Simulation summary

With r²SCAN+SOC, we obtain for Ga3AlAsSb3 in No. 156 a mean atomic volume of 27.5 Å³ per atom. Calculations on LiInSSe in No. 24 (-3% uniaxial strain along [100]) with r2SCAN yield a mean atomic volume of 24.3 Å³ per atom. Calculations on Ba4CaTe5 in I4/mmm with HSE06 yield a mean atomic volume of 41.7 Å³ per atom. Calculations on rutile SnO2 with PBEsol yield a mean atomic volume of 12.2 Å³ per atom. As measured, it has a volume of 11.97 Å³/atom (diffraction). Calculations on LiRuF6 in No. 149 (-1.2% biaxial strain in the (0001) plane) with r²SCAN-L yield a mean atomic volume of 11.4 Å³ per atom. With vdW-DF-cx, we obtain for SrCr2C2 in No. 139 (+0.5% biaxial strain in the (001) plane) a mean atomic volume of 13.8 Å³ per atom. Calculations on CsRb3AuICl2 in No. 6 with TM yield a mean atomic volume of 41.5 Å³ per atom. Calculations on Sr2LaTaO6 in No. 12 with PBEsol yield a mean atomic volume of 15.0 Å³ per atom. With LDA, we obtain for AgGaPH in No. 156 a mean atomic volume of 14.5 Å³ per atom. With BEEF-vdW, we obtain for Cs2K3NaH4F2 in C2 a mean atomic volume of 25.3 Å³ per atom. With PBEsol, we obtain for In5N3As2 in No. 166 a mean atomic volume of 16.3 Å³ per atom. With rVV10, we obtain for Lu2In2Se5S in No. 8 a mean atomic volume of 28.2 Å³ per atom.